## BeNi (P2_13, cubic)
r2SCAN results
shear modulus: 64 GPa
Young's modulus: 171 GPa
experiment: BeNi (Pm-3m): Young's modulus = 186 GPa

## PdLi22Te12 (P-4m2, tetragonal)
r2SCAN results
shear modulus: 18 GPa
Young's modulus: 45 GPa